DFT results

crystal & symmetry & method & remark & dω_max/dP [cm-1/GPa] & −∂ln ν/∂ln V for the topmost phonon mode & lowest Grüneisen parameter among modes from 50 cm-1 upward & B [GPa] & measured \\
\hline
monoclinic Al$_7$InN$_8$ & Cm, monoclinic & r2SCAN & - & 4.6 & 1.21 & -0.4 & 199 & - \\
orthorhombic NiMg$_2$La & Cmcm, orthorhombic & r2SCAN & - & 5.3 & 1.08 & 0.4 & 53 & - \\
shandite-type Tl$_2$Pd$_3$S$_2$ & - & r2SCAN & - & 4.1 & 0.73 & 0.2 & 61 & - \\
rhombohedral HgAsP & R3m, rhombohedral & r²SCAN+rVV10 & - & 2.6 & 0.15 & 0.15 & 24 & - \\
hexagonal W$_2$Rb$_3$Cl$_9$ & P6$_3$/mmc, hexagonal & r²SCAN+U+rVV10 & - & 10.1 & 0.54 & 0.14 & 18 & - \\
SrP2O6 & P21/c & r2SCAN & - & 6.5 & 0.25 & -0.1 & 52 & - \\
tetragonal BiNi$_2$Y$_5$ & I4/mcm, tetragonal & r2SCAN & - & 3.7 & 1.40 & 0.6 & 62 & - \\
calcite-type indium borate & - & r2SCAN & - & 5.2 & 0.70 & -0.92 & 167 & bulk modulus = 158 GPa (synchrotron powder XRD in a diamond anvil cell at room temperature) \\
NiAs-type AlP & P63/mmc & r2SCAN & - & 4.4 & 1.08 & 1.08 & 113 & AlP (F-43m): bulk modulus = 95 GPa \\
tetragonal SnMgAg$_2$S$_4$ & I$\bar{4}$, tetragonal & r2SCAN & - & 8.8 & 1.42 & 0.1 & 57 & - \\
tetragonal Be$_{12}$Cr & I4/mmm, tetragonal & r2SCAN & - & 8.5 & 1.14 & 0.83 & 120 & - \\
hexagonal BaGe$_3$ & P6$_3$/mmc, hexagonal & r2SCAN & In frozen waves, with the same functional and other k-points, the mode nearest to the one at 124 cm⁻¹ lies at 114, so that frequency is doubtful; In frozen waves, with the same functional and other k-points, the mode nearest to the one at 168 cm⁻¹ lies at 180, so that frequency is doubtful & 0.6 & 0.11 & -0.5 & 41 & - \\
α-nickel molybdate & - & r²SCAN+U & - & 5.0 & 0.69 & -0.5 & 136 & - \\
NaCl-type sodium iodide & - & r²SCAN+rVV10 & - & 16.7 & 2.50 & 2.5 & 19 & bulk modulus = 17.9 GPa (4.2 K) \\
Ba4SrO5 & I4/m & r2SCAN & - & 4.8 & 1.22 & 0.5 & 78 & - \\
tetragonal Al$_8$Cu$_4$Ca & I4/mmm, tetragonal & r2SCAN & - & 6.6 & 1.80 & 0.89 & 104 & - \\
orthorhombic SnAgYS$_4$ & Imma, orthorhombic & r2SCAN & - & 6.7 & 1.28 & -2.3 & 63 & - \\
cubic nickel oxide & - & r²SCAN+U & - & 4.5 & 2.48 & 2.48 & 213 & bulk modulus = 199 GPa (bunsenite, isothermal, XRD compression) \\
hexagonal molybdenum mononitride & P6$_3$/mmc, hexagonal & r2SCAN & - & 3.2 & 1.95 & 1.64 & 370 & MoN (P63mc): bulk modulus = 345 GPa (powder, synchrotron X-ray diffraction in a diamond anvil cell) \\
Nd3S4 & I-43d & r2SCAN & - & 4.7 & 1.37 & 0.9 & 84 & - \\
orthorhombic MoW & Cmmm, orthorhombic & r2SCAN & In frozen waves, with the same functional and other k-points, the mode nearest to the one at 152 cm⁻¹ lies at 140, so that frequency is doubtful & 1.9 & 2.28 & 0.95 & 297 & - \\
SrSnSiO5 & C2/c & r2SCAN & - & 6.5 & 0.86 & -2.5 & 124 & - \\
C15 Mo$_2$Zr & - & r2SCAN & - & 3.5 & 2.15 & 0.2 & 196 & bulk modulus = 200.4 GPa (C15, sample with 5% Mo second phase, 0.7% porosity, ultrasonic velocities) \\
triclinic vanadium(III) bromide & P$\bar{1}$, triclinic & r²SCAN+U+rVV10 & - & 1.4 & 0.08 & 0.08 & 17 & - \\